{"formula": "ZrSn₂S₆", "case": "nanosheet, biaxially strained in plane by +0.5%", "xc": "PBE", "energy relative to the unstrained cell [meV/atom]": 0.356, "mean in-plane stress, positive in tension [N/m]": 0.394}
{"formula": "As₂Sb₂SeTe₅", "sg": "Cm", "xc": "PET-MAD-S 1.6 (machine-learned potential)", "remark": "doubtful: it includes the strain energy of another functional's geometry", "energy of formation [eV/atom]": -0.01}
{"formula": "Fe₃Co₂Pt", "sg": "P4/mmm", "case": "(001)-plane biaxial strain: -2.25%", "xc": "PBEsol", "density of states within about 0.4 eV of the Fermi level [states/eV per atom]": 1.095, "spin polarisation near the Fermi level [%]": -40.84, "largest spin moment on one atom [μB]": 2.668, "mean in-plane stress, positive in tension [GPa]": -1.437}
{"formula": "NbSTe", "sg": "F-43m", "xc": "PET-OMat-S (machine-learned potential)", "remark": "doubtful: the cell is unstable against strain in DFT", "shear modulus (Hill average) [GPa]": 15.29, "Young's modulus (Hill average) [GPa]": 41.65, "elastic constant C11 [GPa]": 68.05, "elastic constant C12 [GPa]": 41.73, "elastic constant C44 [GPa]": 16.89, "Poisson's ratio (Hill average)": 0.362}
{"formula": "zinc-blende HfC", "sg": "F-43m", "case": "at 4 GPa", "xc": "rev-vdW-DF2", "volume [Å³/atom]": 15.4}
{"formula": "ordered AlSb₀.₅As₀.₅", "sg": "P-4m2", "xc": "PBE+D3(BJ)", "bulk modulus [GPa]": 62}
{"formula": "GeTi₃O₈", "sg": "R3m", "case": "(0001)-plane biaxial strain: +2.4%", "xc": "GFN1-xTB (tight binding)", "remark": "doubtful", "hole mass (harmonic mean over directions) [m_e]": 2.462}
{"formula": "Hf₂VNbO₈", "sg": "Pmm2", "xc": "PBE", "net moment [μB/atom]": 0.16}
{"formula": "GeSi3C3Sn", "sg": "Cm", "case": "+0.5% biaxial strain in the (100) plane", "xc": "PET-OMat-S (machine-learned potential)", "volume [Å³/atom]": 14.1}
{"formula": "zinc-blende InP", "case": "strained +2.4% in shear between [110] and [001]", "experimental value": "unstrained InP (zinc blende, F-43m): highest zone-centre phonon 302 cm⁻¹ (confocal micro-Raman)", "xc": "PBE", "remark": "without LO-TO splitting", "top optical phonon [cm-1]": 286}
{"formula": "Pt₃Ni₄", "sg": "C2/m", "case": "antiferromagnetic order between adjacent (010) planes", "xc": "PBEsol", "remark": "doubtful", "density of states within about 0.4 eV of the Fermi level [states/eV per atom]": 1.920}
{"formula": "YScN₂", "sg": "P4/mmm", "case": "ε = -4.5% along [100], all other strain components zero", "xc": "PBE", "lowest optical phonon at the zone centre (negative if imaginary) [cm⁻¹]": -180.5}
{"formula": "Ni₃Cu₃Sn₂", "sg": "Pmm2", "case": "-0.5% axial strain in the [001] direction", "xc": "MACE-MPA-0 (machine-learned potential)", "volume [Å³/atom]": 13.6}
{"formula": "ordered Cd₀.₅Hg₀.₅S", "sg": "R-3m", "xc": "PBEsol", "computed band gap [eV]": 0.00}
{"formula": "beta-Si₃N₄", "case": "(10-10)-plane biaxial strain: -2.4%", "xc": "non-SCC DFTB (tight binding)", "energy relative to the unstrained cell [meV/atom]": 19.04, "mean in-plane stress, positive in tension [GPa]": -12.30}
{"formula": "Ge₃C", "sg": "C2/m", "xc": "PET-MAD-S 1.6 (machine-learned potential)", "bulk modulus [GPa]": 68}
{"formula": "Zn₃S₂Te", "sg": "I-4m2", "case": "(001)-plane biaxial strain: -1.5%", "xc": "r²SCAN", "energy relative to the unstrained cell [meV/atom]": 2.749, "mean in-plane stress, positive in tension [GPa]": -1.339}
{"formula": "Nb₃MoO₆", "sg": "R3", "xc": "r²SCAN", "density of states within about 0.2 eV of the Fermi level [states/eV per atom]": 0.650}
{"formula": "GdOBr", "sg": "P4/nmm", "case": "(001)-plane biaxial strain: -3%", "xc": "TPSS", "net moment [μB/atom]": 2.33}
{"formula": "CoPd₅Br₂", "case": "nanosheet, using the CoPd₅I₂ cell parameters", "xc": "PBE", "work function [eV]": 5.16}
{"formula": "HfSnSe₄", "sg": "P2/m", "xc": "PBE+D3(BJ)", "density of states within about 0.2 eV of the Fermi level [states/eV per atom]": 0.224}
{"formula": "ordered Cs₀.₅Li₀.₅I", "sg": "P-3m1", "xc": "r²SCAN", "energy of formation [eV/atom]": -1.62}
{"formula": "InAl₂Sb₃", "sg": "I-4m2", "xc": "LDA", "computed smallest direct gap [eV]": 0.925}
{"formula": "zinc blende ZnS", "sg": "F-43m", "case": "-2% biaxial strain in the (001) plane", "experimental value": "unstrained ZnS (zincblende, F-43m): band gap 3.54 eV (300 K, direct)", "xc": "PBEsol", "computed smallest direct gap [eV]": 1.978}